Calculated properties

antifluorite SnMg2 by PBE0 => computed band gap 0.8 eV; vs measured: band gap = 0.21 eV (antifluorite, 298 K)
cubic ZrBaO3 by rev-vdW-DF2 => computed band gap 3.2 eV; vs measured: band gap = 5.3 eV (cubic perovskite)
Al5Y3O12 garnet by PBE0 => computed band gap 7.0 eV; vs measured: optical gap = 6.2 eV (garnet, approximate, ultraviolet absorption)
cotunnite-type SnCl2 in Pnma, on the r2SCAN+rVV10 structure by PBE0 => computed band gap 4.6 eV; vs measured: band gap = 3.9 eV (300 K, diffuse reflectance)
Cu3Ba2O4Cl2 in I4/mmm by HSEsol => computed band gap 2.0 eV
VCu2RbS4 in Ama2, on the r2SCAN structure by r2SCAN with spin-orbit coupling => computed band gap 1.3 eV; vs measured: band gap = 1.45 eV (optical measurement)
V4Ag11KO16 in Pbca, on the r2SCAN structure by PBE0 => computed band gap 2.8 eV
zinc-blende CdS in F-43m by BEEF-vdW => computed band gap 1.1 eV; vs measured: band gap = 2.42 eV (sphalerite, 298 K)
Ag2NbS8P2 in Pnma, on the r2SCAN structure by B3LYP => computed band gap 3.1 eV
Bi2MoO6 in P21/c by r2SCAN, corrected for spin-orbit coupling => computed band gap 2.8 eV; vs measured: Bi2MoO6 (orthorhombic gamma (Aurivillius), Pca21): band gap = 2.64 eV (powder, UV-visible diffuse reflectance)
K4GeP4S12 in C2/c by HSE06+D3 => computed band gap 3.1 eV; vs measured: K4GeP4S12 (monoclinic): band gap = 3.0 eV (single crystal)
beta-K3AlF6 in I4/m by HSE06+D3 => computed band gap 9.0 eV
Li2WO6Te in P21/c, on the r2SCAN structure by r2SCANh => computed band gap 4.8 eV
orthorhombic I in Cmce by HSE06, corrected for spin-orbit coupling => computed band gap 1.8 eV; vs measured: band gap = 1.3 eV
KTP-type KTiO5As by r2SCANh => computed band gap 4.6 eV; vs measured: optical gap = 3.15 eV (along c, polarized transmission)
Cu4KAsS4 in P21, on the r2SCAN structure by HSE06 => computed band gap 2.2 eV